First-principles data

formula, symmetry, case, method, remark, result, measured
InAsSe3, P63mc, -, r2SCAN+rVV10, -, calculated density 5.34 g cm⁻³; signed distance to the hull of all other phases (positive above) 77 meV/atom; energy of cohesion 3.09 eV per atom, -
Sn(OH)Br, P3, -, r2SCAN+rVV10, -, enthalpy of formation -1.03 eV per atom, -
orthorhombic Li2BaFeAlAs3, "Pmmn, #59", "double counting: fixed, bands: r2scan, kelvin: 600", r2SCAN+DMFT at 600 K with a fixed double counting, -, magnetic-ion contribution to the states at the poorer edge of the DMFT gap (0 if there is no gap or a wide band sets it) 0.00 %, -
triclinic Si10B11, "P-1, #2", nonmagnetic calculation, r²SCAN, -, volume 13.3 Å^3/atom, -
tetragonal AlPO4, "P42/m, #84", -, r2SCAN+rVV10, -, calculated density 2.84 g cm⁻³; signed distance to the hull of all other phases (positive above) 93 meV/atom; energy of cohesion 5.91 eV per atom, "AlPO4 (berlinite, P3121): density 2.64 g/cm³"
orthorhombic HoFeC2, "Amm2, #38", -, r²SCAN, -, calculated density 8.41 g cm⁻³; signed distance to the hull of all other phases (positive above) 25 meV/atom; N(EF) 0.38 per eV per atom, -
Ca3IrO6, R-3, -, "r2SCAN, by a search for non-collinear orders", -, total magnetization from a noncollinear calculation 0.00 μB per formula unit, -
bcc Co, -, -, r²SCAN, -, volume 11.0 Å^3/atom, Co (Fm-3m): volume 11.13 Å³/atom (diffraction)
orthorhombic HfVO3, "Pnma, #62", -, r2SCAN+U, -, maximum on-site magnetic moment 2.10 μB; net magnetization 0.00 T; min(E_non-FM) − EFM -4 meV per magnetic atom, -
hexagonal AlNbO3, "P-6m2, #187", -, r²SCAN, -, enthalpy of formation -2.95 eV per atom, -
AuO, Pbam, -, r2SCAN+U, -, net magnetic moment μ 0.00 μB per atom, -
trigonal ZnAl2Se4, "P3m1, #156", -, r²SCAN, -, enthalpy of formation -0.88 eV per atom, -
hexagonal ErNi4B, "P6/mmm, #191", -, r²SCAN, -, shear modulus μ 86 GPa; Young's modulus of elasticity 223 GPa, -
orthorhombic CuMgV2O6, "Amm2, #38", -, r2SCAN+U, -, net magnetic moment μ 0.00 μB per atom, -
tetragonal CuScSiS4, "I-4, #82", (301) surface plane, r²SCAN, -, specific surface energy 0.37 J/m^2, -
La2CuFeO5, P-6m2, -, r2SCAN+U, -, calculated density 5.50 g cm⁻³; signed distance to the hull of all other phases (positive above) 87 meV/atom, -
orthorhombic AuSiTe, "Pbcn, #60", nonmagnetic calculation, r2SCAN+rVV10, -, calculated band gap Eg 0.73 eV, -
monoclinic TaSiO4, "C2, #5", -, r²SCAN, -, volume 13.7 Å^3/atom, -
trigonal La3O4, "P-31m, #162", -, r²SCAN, -, calculated density 6.29 g cm⁻³; signed distance to the hull of all other phases (positive above) 32 meV/atom; energy of cohesion 6.78 eV per atom, -
rhombohedral AgInSe2, "R-3m, #166", -, r²SCAN, -, net magnetic moment μ 0.00 μB per atom, -
monoclinic CuCoAsO5, "P21/c, #14", -, r2SCAN+U+rVV10, the magnetic order is undecided, net magnetic moment μ 0.00 μB per atom, -
trigonal Cu2Co3O5, "P-3m1, #164", -, r2SCAN+U, -, calculated density 6.20 g cm⁻³; signed distance to the hull of all other phases (positive above) 81 meV/atom; N(EF) 0.20 per eV per atom, -
LaFe2SiC, Cmcm, "double counting: fixed, bands: pbesol, kelvin: 600", "PBEsol+DMFT at 600 K with a fixed double counting, paramagnetic", -, "DMFT spectral gap in the paramagnetic state 0.0 eV; DMFT mass enhancement 1.90; linear specific-heat coefficient γ (DMFT, per f.u.) 35.0 mJ/(mol K²); maximum persistent local moment μ_loc (one Cartesian component, paramagnetic DMFT) 0.77 μB; maximum DMFT instantaneous local moment √⟨m_z²⟩ 1.94 μB", -
Cu2ZnO4, Fd-3m, -, HSE06, -, calculated minimum vertical gap between the valence and conduction bands 2.19 eV; calculated density 6.04 g cm⁻³; signed distance to the hull of all other phases (positive above) 125 meV/atom, -